Simulation summary

Pd3Bi2AlI2 (#119) was studied in PBE+D3(BJ), where its volume equals 25 Å3/atom.
Sn2SSe2Te (#156) (8 GPa) was studied in PBE+D3(BJ) (remark: doubtful: the k-mesh, or the interpolation on it, may be too coarse), where its ΔV/V_0 equals -14.37 %.
GaN (#194) was studied in LDA, where its calculated bandgap equals 1.3 eV. In the lab, GaN (phase not stated) shows a band gap of 3.4 eV (direct, approximate).
Within TPSS, WMoS4 (P-6m2) (-1% biaxial strain in the (0001) plane) is found to have a calculated bandgap of 0.8 eV. When unstrained WMoS4 (alloy, P63/mmc) is measured, the band gap is 1.4 eV (photoluminescence at ambient conditions).
Within B3LYP, TiSi2O6 (#5) (uniaxial strain ε = -2% along [010]) is found to have a calculated bandgap of 6.4 eV.
Within PBE, VC (#194) (NiAs-type starting geometry) is found to have a volume of 9 Å3/atom. Measurements on VC (Fm-3m) find a volume of 9.14 Å³/atom (diffraction).
marcasite-type NiSb2 (under biaxial strain of -1.5% in the (010) plane) was studied in r²SCAN, where its volume equals 21 Å3/atom. In the lab, unstrained NiSb2 (Pnnm) shows a volume of 20.95 Å³/atom (diffraction).
B2 ErCd was studied in LDA (remark: without LO-TO splitting), where its highest-frequency Γ mode without LO–TO splitting equals 119 cm-1.
fcc Co was studied in PBE, where its length of lattice vector a equals 3.519 Å, its crystal density equals 8.983 g/cm^3 and its nearest-neighbor distance averaged over all atoms equals 2.488 Å. When it is measured, a = 3.545 Å (fcc, bulk) and the density is 8.79 g/cm³ (cubic, X-ray).
La4B2N5 (C2/m) (-1.6% uniaxial strain along [100]) was studied in PBEsol, where its DOS within ~0.4 eV of E_F equals 0.142 states/eV per atom, its ΔE vs. the undeformed cell equals 2.713 meV/atom and its σ (uniaxial, tension positive) equals -3.721 GPa.
Within LDA, MgHg2SeTe2 (#156) (shear strain of +2.25% between the [0001] and [11-20] directions) is found to have a calculated bandgap of 0.0 eV.
InBN2 (#160) was studied in PET-OMAD-S (machine-learned potential), where its E_f equals 0.0 eV/atom.
In3AlAs4 (#8) (46% unlike-species pairs, Cm ordering) was studied in HSE06@PBE, where its calculated bandgap equals 0.8 eV.
Within PBEsol, γ-Ni is found to have a DOS within ~0.2 eV of E_F of 1.626 states/eV per atom, an average band velocity magnitude at E_F of 2.901 10⁵ m/s, a near-E_F spin polarization of -78.79 %, a Hill shear modulus of 109.0 GPa, a Hill-averaged Young's modulus of 282.7 GPa and an elastic constant C11 of 320.6 GPa. In experiments on it, the shear modulus is 77 GPa (approximate), the Young's modulus is 207 GPa and the C11 is 246.5 GPa (cubic, single crystal, 298 K).
Co6ZrSiGe5 (#183) was studied in PBE, where its DOS within ~0.4 eV of E_F equals 0.737 states/eV per atom.
Within LDA, NbPI (#187) (under biaxial strain of +1% in the (0001) plane) is found to have a DOS within ~0.2 eV of E_F of 1.059 states/eV per atom.